Calculated properties

compound; space group; system; functional; remark; average volume per atom [Å^3/atom]; observed
SiC; P-6m2; -; r²SCAN; -; 9.0; SiC (R3m): volume = 10.36 Å³/atom (diffraction)
AlBNAs; R3m; -2% uniaxial strain along [0001]; PBE+rVV10L; -; 12.4; -
Zr2HfN3; P-3m1; -; r²SCAN; -; 11.9; -
fluorite-type NiSi2; -; -; PET-OMAD-S (machine-learned potential); -; 13.1; volume = 13.17 Å³/atom (diffraction)
rock salt AgCl; Fm-3m; -; MACE-MPA-0 (machine-learned potential); -; 22.3; volume = 21.33 Å³/atom (diffraction)
ZnSiN2; P3m1; -; GGA-PBE; -; 10.8; -
L12 PtAu3; -; -; PET-OMAD-S (machine-learned potential); -; 16.4; -
Cd2MgS3; Imm2; -; GGA-PBE; -; 24.9; -
AlB2-type YB2; -; -0.75% biaxial strain in the (10-10) plane; WC; -; 11.7; unstrained YB2 (P6/mmm): volume = 12.12 Å³/atom (diffraction)
cubic BN; -; -2% biaxial strain in the (001) plane; SevenNet-l3i5 (machine-learned potential); -; 5.8; unstrained BN (F-43m): volume = 5.91 Å³/atom (diffraction)
NaP3; R-3m; -; r²SCAN; doubtful: it relaxed to a cell whose proportions differ from the given one's by over 8%; 31.6; -
TaSiC2; P-6m2; -; PET-OMat-S (machine-learned potential); -; 12.0; -
sphalerite-type CdTe; -; -; GGA-PBEsol; -; 34.2; volume = 34.01 Å³/atom (diffraction)
AgAl; P3m1; -; GGA-PBEsol; -; 16.3; AgAl (R-3m): volume = 17.18 Å³/atom (diffraction)
Al2SeS; R3m; -; rev-vdW-DF2; -; 23.4; -
diamond-cubic Ge; Fd-3m; at 4 GPa; DFT-LDA; -; 21.6; Ge (Fd-3m) at ambient pressure: volume = 22.63 Å³/atom (diffraction)
B2 ZrRu; -; -; r²SCAN; -; 17.3; volume = 17.21 Å³/atom (diffraction)
B1 ZrN; -; -; PET-OMAD-S (machine-learned potential); -; 11.8; volume = 11.99 Å³/atom (diffraction)
GaAl2N3; I4/mmm; -0.75% biaxial strain in the (100) plane; r²SCAN; -; 8.5; -
Ti3Sb; P63/mmc; -; r²SCAN; -; 17.6; Ti3Sb (Pm-3n): volume = 17.76 Å³/atom (diffraction)
VPd2; Immm; -; DFT-LDA; -; 13.5; volume = 14.18 Å³/atom (diffraction)
HfZrCN; P3m1; -; MACE-MPA-0 (machine-learned potential); -; 12.4; -
Na2Au; I4/mcm; -; optB88-vdW; -; 25.2; volume = 25.31 Å³/atom (diffraction)
AlB2-type NbB2; P6/mmm; -; GGA-PBEsol; -; 9.1; -